DFT results

* LaIrSi3 (space group No. 107): PET-OMAD-S (machine-learned potential) bulk modulus B_0 123 GPa
* GaAl2N3 (space group No. 156), biaxially strained by -2% in the (0001) plane: PET-OMAD-S+D3(BJ) (machine-learned potential) strain energy E_s 12.65 meV per atom, average of the two in-plane principal stresses (tension taken as positive) -9.845 GPa
* hexagonal Na3P (space group No. 194), biaxially strained by -2% in the (0001) plane: PET-MAD-S 1.6 (machine-learned potential) (remark: without LO-TO splitting) maximum zone-center phonon frequency (no LO-TO splitting) 264 cm-1
* hexagonal VB2: PET-OMat-S (machine-learned potential) volume per atom 8 Å³ per atom [observed: volume = 7.93 Å³/atom (295 K, diffraction)]
* Sn3PbTe4 (space group No. 221): PET-OMAD-S (machine-learned potential) volume per atom 32 Å³ per atom
* Hf3TiN4 (space group Pm-3m): revPBE (remark: doubtful: it includes the strain energy of another functional's geometry) ΔH_mix relative to TiN (Fm-3m) and HfN (Fm-3m) 10.62 meV per atom
* otavite (CdCO3): GGA-PBEsol directional harmonic mean hole mass ⟨1/m_h*⟩⁻¹ 1.641 mₑ
* rutile SnO2 (space group No. 136), biaxially strained by +0.75% in the (001) plane: GGA-PBEsol volume per atom 12 Å³ per atom [observed: unstrained SnO2 (P42/mnm): volume = 11.97 Å³/atom (diffraction)]
* RbO3Cl (space group No. 160): PBE+D3 volume per atom 17 Å³ per atom [observed: volume = 17.51 Å³/atom (diffraction)]
* WVN2 (space group No. 187): PET-OMAD-S (machine-learned potential) lowest ω_opt(Γ) (< 0 if imaginary) 209.9 cm-1
* LaGa6 (space group Pm-3m): DFT-LDA (remark: doubtful) N(E) within ~0.2 eV of E_F 0.441 states/eV per atom
* CuAu-ordered Ga0.5Al0.5As (space group No. 115), [001] axis strained uniaxially by +1.6%: AM05 directional harmonic mean hole mass ⟨1/m_h*⟩⁻¹ 0.148 mₑ, strain energy E_s 1.338 meV per atom, uniaxial stress (+ tensile, − compressive) 1.246 GPa